Computed values

- CrMn2AlN (P4/mmm): DFT (PBE) (remark: doubtful) atomic volume 11 Å3/atom
- TaNb₂N₃ (#12), at 2.5 GPa: DFT (PBE) a 5.437 angstrom, length of lattice vector b 9.286 angstrom, c 5.394 angstrom, theoretical density 10.54 g cm⁻³, avg. NN distance rNN 2.178 angstrom, shortest N nearest-neighbour distance 2.157 angstrom
- GeSn₂ZnO₄ (#129): DFT-LDA orientationally averaged effective hole mass (harmonic average) 1.398 m0
- Ag2MnGeTe4 (I-42m): PET-OMat-S (machine-learned potential) (remark: not the ground state) atomic volume 27 Å3/atom
- SrFeNC2 (P4/mmm): DFT (PBE) (remark: doubtful) c 4.737 angstrom
- 4H-SiC (P63mc), +3% biaxial strain in the (0001) plane: Tersoff (force field) energy relative to the unstrained structure 32.36 meV per atom, average in-plane stress (tensile positive) 15.77 GPa
- Pt₃NiGeSi₃ (#6), at 5 GPa: r2SCAN meta-GGA density of states within about 0.2 eV of the Fermi energy 0.259 states/eV per atom
- TiVO₄ (#7), (010) biaxial strain, ε = +3%: DFT (PBEsol) magnetization M 0.2 μ_B/atom
- ThCo₂Ge₂ (#129): DFT (PBEsol) magnetization M 0.0 μ_B/atom
- δ-TaN: DFT (PBE) atomic volume 11 Å3/atom [experiment: TaN (P6/mmm): volume 11.28 Å³/atom (diffraction)]
- Ba₂RuTaO₆ (#225): MACE-MPA-0 (machine-learned potential) Hill-averaged shear modulus GH 69.12 GPa, aggregate Young's modulus Y (VRH) 181.6 GPa, polycrystalline Poisson's ratio ν (Hill average) 0.314, longitudinal wave speed cL in a polycrystal 5.700 km/s, transverse elastic wave velocity in the polycrystal 2.970 km/s, θD from the mean sound velocity 412.2 K
- IrTe2 (P-3m1): MACE-MPA-0 (machine-learned potential) atomic volume 25 Å3/atom [experiment: IrTe2 (C2): volume 23.77 Å³/atom (100 K, diffraction)]
- rock-salt LaTe: LAK density of states within about 0.2 eV of the Fermi energy 0.702 states/eV per atom, Fermi velocity averaged over the Fermi surface 6.594 10⁵ m/s
- ZrTiSe4 (I-4m2): DFT (PBE) density of states within about 0.2 eV of the Fermi energy 0.236 states/eV per atom
- ordered ZnSe₀.₅Te₀.₅ (#160): r2SCAN meta-GGA lowest optical-branch frequency at the BZ center (negative for an imaginary mode) 48.71 1/cm
- A-La₂O₃: DFT (PBEsol) atomic volume 16 Å3/atom [experiment: La2O3 (Ia-3): volume 18.62 Å³/atom (diffraction)]
- Ba₂NbTiO₆ (#123), (110) biaxial strain, ε = -1%: PET-OMAD-S (machine-learned potential) energy relative to the unstrained structure 2.838 meV per atom, average in-plane stress (tensile positive) -3.525 GPa
- LaBiAl₂O₆ (#155): DFT (PBE) formation enthalpy -2.6 eV atom⁻¹
- Ti₃Se₂O₄ (#5), (001) biaxial strain, ε = +3%: PBE0 computed bandgap energy 3.0 eV
- ordered RuGe₀.₂₅Si₀.₇₅ (#146): DFT-LDA (remark: doubtful: it includes the strain energy of another functional's geometry) formation enthalpy -0.6 eV atom⁻¹
- ordered CuS₀.₅Se₀.₅ (#99): DFT-LDA elastic constant C13 34.32 GPa, elastic constant C33 70.07 GPa, elastic constant C44 12.10 GPa, polycrystalline Poisson's ratio ν (Hill average) 0.340
- SnSSe (#160), -1.6% [1-100] uniaxial strain: DFT (PBEsol) atomic volume 25 Å3/atom
- ordered Hf₀.₅Ti₀.₅Ge (#65), at the lattice parameters of HfTiSi₂: DFT (PBE) computed bandgap energy 0.0 eV
- Cd₂HfZrO₆ (#225): DFT (PBEsol) atomic volume 14 Å3/atom